## cubic In$_3$GaSnSe$_3$S in Pa$\bar{3}$
HSE06 results
theoretical smallest direct band-gap energy E$_g$,dir: 1.96 eV

## KCa7GaSn6Te7O42 in P1
r²SCAN+rVV10 results
magnetic moment: 0.00 μ_B/atom

## tetragonal ordered Mg$_{0.25}$Cd$_{0.75}$Pd in I4/mmm
r2SCAN results
B$_0$: 123 GPa

## monoclinic Ag$_3$Cd$_2$ScSn$_{12}$Te$_{18}$(001) surface in P2/m
r2SCAN results
specific surface energy: 0.28 J/m²

## tetragonal Na$_4$RuP$_4$H$_2$ in P4/mnc
r2SCAN results
V/N: 16.6 A^3/atom

## orthorhombic barium aluminum telluride BaAl$_2$Te$_4$ in Cccm
r²SCAN+rVV10 results
shear modulus G: 16 GPa
E-modulus: 40 GPa

## Na2FeAlO4 in Pc
r²SCAN+U results
density: 3.08 g/cm3
energy above the convex hull of competing phases: 28 meV per atom

## cubic ScIr$_2$Al intermetallic in Fm$\bar{3}$m, (331)-oriented surface
r2SCAN results
specific surface energy: 2.43 J/m²

## triclinic RbTaNb₂O₈ in #1, (100)-oriented surface
band alignment in G0W0 (on r²SCAN's bands) results
ionisation energy of the most stable surface (G₀W₀): 7.92 eV
electron affinity χ at the G_0W_0 level: 3.91 eV

## cubic PtSiS(302) surface in P2$_1$3
r²SCAN+rVV10 results
remark: may be polar
specific surface energy: 1.79 J/m²

## Sn3Ta7O20 in C2/c
r2SCAN results
formation energy: -2.74 eV/atom

## trigonal magnesium beryllium scandium nitride Mg$_3$Be$_{12}$Sc$_2$N$_{12}$ in P$\bar{3}$1m
HISS results
theoretical bandgap energy E$_g$ from HISS: 3.84 eV

## monoclinic Mg$_4$Ta$_6$Mo$_6$Zn$_2$C$_9$ in C2/m
r²SCAN-L results
magnetic moment: 0.00 μ_B/atom

## rhombohedral cadmium chromium iridium sulfide Cd$_2$Cr$_3$IrS$_8$ in R$\bar{3}$m
r2SCAN results
B$_0$: 95 GPa

## Bi16Ti14RuWO56 in C2
r2SCAN results
density: 7.52 g/cm3
energy above the convex hull of competing phases: 40 meV per atom
energy of cohesion: 5.43 eV/atom

## B4As3S4 in P-3
r²SCAN+rVV10 results
V/N: 18.0 A^3/atom

## cubic YPd intermetallic in Pm$\bar{3}$m, (110)-oriented surface
r2SCAN results
specific surface energy: 1.10 J/m²

## orthorhombic strontium iron scandium oxide Sr$_2$FeScO$_5$ in Pmc2$_1$
r²SCAN+U results
max. atomic moment: 3.70 μ_B
magnetisation μ$_{0M}$: 0.00 T
magnetic energy difference ΔE = E$_{other}$ − E$_{FM}$ (lowest-energy other order): -118.5 meV per magnetic atom

## Ta3Au in P4/nmm
revTPSS results
V/N: 17.4 A^3/atom
experiment: Ta3Au (Pm-3n): volume = 17.78 Å³/atom (diffraction)

## trigonal Sc$_7$As$_3$Se in P3m1
r2SCAN results
formation energy: -1.12 eV/atom

## orthorhombic scandium hafnium zirconium silicide Sc$_2$Hf$_2$ZrSi$_3$ in Cmcm
r2SCAN results
formation energy: -0.79 eV/atom

## rhombohedral Zr$_{15}$WO$_9$N$_{16}$ in R3
r2SCAN results
energy above the convex hull of competing phases: 40 meV per atom

## RhBi2 in P-1
r²SCAN+rVV10 results
magnetic moment: 0.00 μ_B/atom

## orthorhombic CuZn$_2$Si$_4$BN$_8$ in Pmn2$_1$
HSE06 results
formation energy: -0.78 eV/atom

## MgZnS2 in P-4m2
HSE06 results
theoretical smallest direct band-gap energy E$_g$,dir: 3.81 eV

## scheelite-type strontium tungsten oxide
HSE06 results
theoretical smallest direct band-gap energy E$_g$,dir: 6.18 eV
theoretical E$_{gap}$ with SO coupling: 6.13 eV
density: 6.27 g/cm3
energy above the convex hull of competing phases: -124 meV per atom
experiment: density = 6.354 g/cm³ (scheelite)

## triclinic NiFeHfTi$_2$Mo$_{17}$S$_{39}$ in P1
r2SCAN results
remark: the magnetic order is undecided
magnetic moment: 0.08 μ_B/atom

## trigonal Ta$_2$SbO$_6$F$_3$ in P$\bar{3}$c1
HSE06 results
theoretical electronic band gap: 5.61 eV

## NaCr4Tc(CO)20(C2HNF2)3(CN)F2 in P1
r²SCAN+rVV10 results
remark: the magnetic order is undecided
magnetic moment: 0.07 μ_B/atom

## triclinic NiAlO(AsO$_4$) in P$\bar{1}$
r²SCAN+U results
formation energy: -2.04 eV/atom

## tetragonal magnesium scandium indium sulfide MgScInS$_4$(110) surface in P$\bar{4}$m2
r²SCAN+rVV10 results
specific surface energy: 0.72 J/m²

## tetragonal zirconium aluminum germanide Zr$_5$Al$_{13}$Ge$_2$(121) surface in I4/m
r2SCAN results
specific surface energy: 1.63 J/m²